[PET-OMat-S (machine-learned potential)] CuCoNb (space group Imma) (remark: without LO-TO splitting): maximum zone-center phonon frequency (no LO-TO splitting) = 367 cm^-1
[PBE+D3] t-tellurium (remark: without LO-TO splitting): maximum zone-center phonon frequency (no LO-TO splitting) = 138 cm^-1 [experiment: highest zone-centre phonon = 140 cm⁻¹ (trigonal, 300 K, Raman scattering)]
[PET-OMat-S (machine-learned potential)] TaZr3N4 (space group R-3m) (remark: without LO-TO splitting): maximum zone-center phonon frequency (no LO-TO splitting) = 513 cm^-1
[GGA-PBE] ordered Cd0.5Hg0.5S (space group P-4m2) (remark: without LO-TO splitting): maximum zone-center phonon frequency (no LO-TO splitting) = 264 cm^-1
[r²SCAN] 2H-elemental silver (remark: without LO-TO splitting): maximum zone-center phonon frequency (no LO-TO splitting) = 164 cm^-1
[PET-OMat-S+D3(BJ) (machine-learned potential)] BiSb3Se6 (space group R3m) (remark: without LO-TO splitting): maximum zone-center phonon frequency (no LO-TO splitting) = 209 cm^-1
[MACE-MPA-0 (machine-learned potential)] rock-salt YSb (space group Fm-3m) (remark: without LO-TO splitting): maximum zone-center phonon frequency (no LO-TO splitting) = 145 cm^-1
[GGA-PBEsol] ordered Hg0.5Zn0.5Se (space group P3m1) (remark: without LO-TO splitting): maximum zone-center phonon frequency (no LO-TO splitting) = 207 cm^-1
[EAM (force field)] NiAl (space group R-3m) (remark: doubtful: it relaxed to a cell whose proportions differ from the given one's by over 8%; without LO-TO splitting): maximum zone-center phonon frequency (no LO-TO splitting) = 296 cm^-1
[SevenNet-0 (machine-learned potential)] Ca3PbF8 (space group Pm-3m) (remark: without LO-TO splitting): maximum zone-center phonon frequency (no LO-TO splitting) = 372 cm^-1
[r²SCAN] tungsten trisulphide (WS3) (space group Pm-3m) (remark: without LO-TO splitting): maximum zone-center phonon frequency (no LO-TO splitting) = 356 cm^-1
[rev-vdW-DF2] graphite (carbon) (space group P63/mmc), under biaxial strain of +1% in the (0001) plane, other dimensions fixed (remark: without LO-TO splitting): maximum zone-center phonon frequency (no LO-TO splitting) = 1509 cm^-1 [experiment: unstrained C (graphite, P63/mmc): highest zone-centre phonon = 1588 cm⁻¹ (E1u infrared-active mode, infrared spectroscopy)]
[GGA-PBEsol] cubic perovskite BTO, uniaxial [110] strain of +1%, laterally clamped (remark: without LO-TO splitting): maximum zone-center phonon frequency (no LO-TO splitting) = 463 cm^-1 [experiment: unstrained BaTiO3 (P4mm): highest zone-centre phonon = 515 cm⁻¹ (single crystal, Raman)]
[PET-OMat-S (machine-learned potential)] CdSn2SeTe2 (space group P3m1) (remark: without LO-TO splitting): maximum zone-center phonon frequency (no LO-TO splitting) = 143 cm^-1
[LDA] SnPbSeTe (space group R3m), -3.6% equibiaxial strain in (0001) (remark: without LO-TO splitting): maximum zone-center phonon frequency (no LO-TO splitting) = 142 cm^-1
[r2SCAN+D4] ordered Ga0.5Al0.5Sb (space group Pmn21) (remark: without LO-TO splitting): maximum zone-center phonon frequency (no LO-TO splitting) = 331 cm^-1
[GGA-PBE] AlZn2V (space group P4/mmm), -1% equibiaxial strain in (100) (remark: without LO-TO splitting): maximum zone-center phonon frequency (no LO-TO splitting) = 335 cm^-1
[GGA-PBE] TaGa (space group Cmmm), +1.5% axial strain in the [010] direction (remark: without LO-TO splitting): maximum zone-center phonon frequency (no LO-TO splitting) = 230 cm^-1
[r²SCAN] nickel(II) oxide (NiO) (space group P42/mmc), +1% axial strain in the [100] direction (remark: without LO-TO splitting): maximum zone-center phonon frequency (no LO-TO splitting) = 705 cm^-1 [experiment: unstrained NiO (R-3m): highest zone-centre phonon = 398.6 cm⁻¹ (295 K, infrared reflectivity)]
[GGA-PBE] barium yttrium tantalate (Ba2YTaO6) (space group Fm-3m), -2% axial strain in the [110] direction (remark: without LO-TO splitting): maximum zone-center phonon frequency (no LO-TO splitting) = 805 cm^-1
[LDA] InAlO3 (space group R3c) (remark: without LO-TO splitting): maximum zone-center phonon frequency (no LO-TO splitting) = 688 cm^-1
[r²SCAN] Na2CO3 (space group C2/m) (remark: without LO-TO splitting): maximum zone-center phonon frequency (no LO-TO splitting) = 1458 cm^-1 [experiment: Na2CO3 (C2/m): highest zone-centre phonon = 1425 cm⁻¹ (film, 80 K, infrared absorption)]
[GGA-PBE] ordered Sn0.5Si0.5O2 (space group Cmmm), at p = 4 GPa (remark: without LO-TO splitting): maximum zone-center phonon frequency (no LO-TO splitting) = 824 cm^-1
[LDA] Mo3S4Se2, sheet, -0.5% biaxial strain in its plane (remark: without LO-TO splitting): maximum zone-center phonon frequency (no LO-TO splitting) = 460 cm^-1
[LDA] zirconium orthosilicate (ZrSiO4) (space group F-43m) (remark: without LO-TO splitting): maximum zone-center phonon frequency (no LO-TO splitting) = 1068 cm^-1 [experiment: ZrSiO4 (zircon, tetragonal, I41/amd): highest zone-centre phonon = 1008 cm⁻¹ (Raman spectroscopy)]
[SevenNet-0 (machine-learned potential)] ZrHfCd2O6 (space group I4/m) (remark: without LO-TO splitting): maximum zone-center phonon frequency (no LO-TO splitting) = 819 cm^-1
[r²SCAN] tungsten mononitride (WN) (space group P63mc) (remark: without LO-TO splitting): maximum zone-center phonon frequency (no LO-TO splitting) = 713 cm^-1
[GGA-PBE] CdZnS2 (space group P3m1) (remark: without LO-TO splitting): maximum zone-center phonon frequency (no LO-TO splitting) = 309 cm^-1
[PET-OMat-S (machine-learned potential)] HgZn3STe3 (space group P3m1) (remark: without LO-TO splitting): maximum zone-center phonon frequency (no LO-TO splitting) = 286 cm^-1
[PET-OMat-S (machine-learned potential)] Zr5HfN6 (space group P-6m2) (remark: without LO-TO splitting): maximum zone-center phonon frequency (no LO-TO splitting) = 620 cm^-1
[MACE-MPA-0+D3(BJ) (machine-learned potential)] NbPb2ScO6 (space group P4/mmm) (remark: without LO-TO splitting): maximum zone-center phonon frequency (no LO-TO splitting) = 734 cm^-1
[PET-OMat-S (machine-learned potential)] AgRb5Se3 (space group P-62m) (remark: without LO-TO splitting): maximum zone-center phonon frequency (no LO-TO splitting) = 145 cm^-1